Calculated properties

compound & space group & case & theory & result & observed \\
\hline
Ag2GeTe3 & Cmc21 & - & r2SCAN+rVV10 & ΔH_f -0.05 eV atom⁻¹ & - \\
O₆RbSeTa & Aem2, orthorhombic & - & r2SCAN & cell volume per atom 16.9 Å^3/atom & - \\
H₆HfNaOs & F4̄3m, cubic & - & r2SCAN & cell volume per atom 8.5 Å^3/atom & - \\
NiS₂Zn & Pc, monoclinic & - & r2SCAN & net magnetic moment μ 0.00 Bohr magnetons per atom & - \\
lithium tetrafluoroborate & I4₁/amd, tetragonal & - & r2SCAN & cell volume per atom 9.5 Å^3/atom & LiBF4 (P3121): volume = 12.67 Å³/atom (200 K, diffraction) \\
ISbSr₂ & I4₁/amd, tetragonal & - & r2SCAN+rVV10 & ρ_calc 4.56 g/cm3; energy relative to the most stable decomposition products 12 meV/atom; atomisation energy per atom 3.61 eV atom⁻¹ & - \\
CrF₆Mo & P2₁/c, monoclinic & - & r2SCAN+U & net magnetic moment μ 0.00 Bohr magnetons per atom & - \\
uranium oxytelluride & P4/nmm, tetragonal & - & r2SCAN & theoretical bandgap 0.00 eV & band gap = 0 eV (a metal, no gap) \\
Ca3Ta2O8 & P1 & - & r2SCAN & cell volume per atom 12.8 Å^3/atom & - \\
B₆MoV₂ & P6/mmm, hexagonal & - & PBE & ρ_calc 5.92 g/cm3; energy relative to the most stable decomposition products 57 meV/atom; atomisation energy per atom 6.65 eV atom⁻¹; electronic density of states at the Fermi level N(E_F) 0.41 per eV per atom & - \\
Cs3TlF6 & Fm-3m & - & HSE06 & ΔH_f -2.48 eV atom⁻¹ & - \\
Bi2SiO5 & C2 & no spin & r2SCAN & ρ_calc 7.82 g/cm3; atomisation energy per atom 4.88 eV atom⁻¹ & - \\
C₄GaMo₂V₃ & P6̄m2, hexagonal & no spin & r2SCAN & ρ_calc 7.20 g/cm3; atomisation energy per atom 6.21 eV atom⁻¹; electronic density of states at the Fermi level N(E_F) 0.534 per eV per atom & - \\
Cs3TaS4 & I-43m & - & PBE & ρ_calc 3.77 g/cm3; atomisation energy per atom 4.09 eV atom⁻¹ & - \\
alpha-bismuth(III) selenide & - & - & HSE06+D3 & theoretical bandgap 0.75 eV & band gap = 0.27 eV (tetradymite, 298 K) \\
CoFe₃LuY & R3m, rhombohedral & - & r2SCAN & net magnetic moment μ 1.15 Bohr magnetons per atom & - \\
HSiTe & R3̄, rhombohedral & - & HSE06 & theoretical bandgap 2.71 eV & - \\
Fe₃TcZr₂ & P6₃/mmc, hexagonal & - & r2SCAN & highest magnetic moment on any atom 2.58 μB; magnetisation μ_0M 0.00 T; magnitude of the spin polarisation P at the Fermi energy 0.0 %; E(lowest non-FM order) − E(FM) -19 meV per magnetic atom & - \\
Mn₂Sc & Cmcm, orthorhombic & - & r2SCAN & ΔH_f -0.13 eV atom⁻¹ & - \\
Cu₂GaSe₄Tl & I4̄2m, tetragonal & - & HSE06 & theoretical bandgap 0.28 eV & - \\
SnWO3 & P-1 & - & a learned potential, which relaxed it where DFT didn't & MLIP-optimized volume 15.74 Å^3/atom; formation energy from geometry optimization with a machine learning interatomic potential alone -1.638 eV atom⁻¹; energy above hull after MLIP-only relaxation 206 meV/atom & - \\
Cl₅O₂Ta₂ & C2/m, monoclinic & - & r2SCAN+rVV10 & cell volume per atom 21.5 Å^3/atom & - \\
Ir₃V₅ & P4̄m2, tetragonal & - & r2SCAN & cell volume per atom 13.6 Å^3/atom & - \\
C15 Al₂Sc & - & - & r2SCAN & cell volume per atom 17.9 Å^3/atom & - \\
sulfuric acid & C2/c, monoclinic & - & CCSD(T) on pairs of molecules (with Hartree-Fock, MP2 and D4 for the rest) & lattice energy at the CCSD(T) level 103.9 kJ/mol & - \\
I₆Li₂Tc & C2/m, monoclinic & - & PBE & μ_0M (PBE) 0.00 T & - \\
KVMoF6 & F-43m & - & HSE06 & ΔH_f -2.89 eV atom⁻¹ & - \\
NaORb & Cmcm, orthorhombic & - & DD-r2SCANH with spin-orbit coupling & theoretical bandgap 3.93 eV & - \\
F₆NiZr & R3̄, rhombohedral & - & r2SCAN+U & ΔH_f -3.39 eV atom⁻¹ & - \\
LuY2Pd3Bi3 & I-4m2 & - & r2SCAN+rVV10 & net magnetic moment μ 0.00 Bohr magnetons per atom & - \\
CsHg₄P₃ & P4/mmm, tetragonal & - & r2SCAN+rVV10 & incompressibility 34 GPa & - \\
AlBi₂Ca₃La₃ & P6̄2m, hexagonal & - & r2SCAN & cell volume per atom 34.4 Å^3/atom & - \\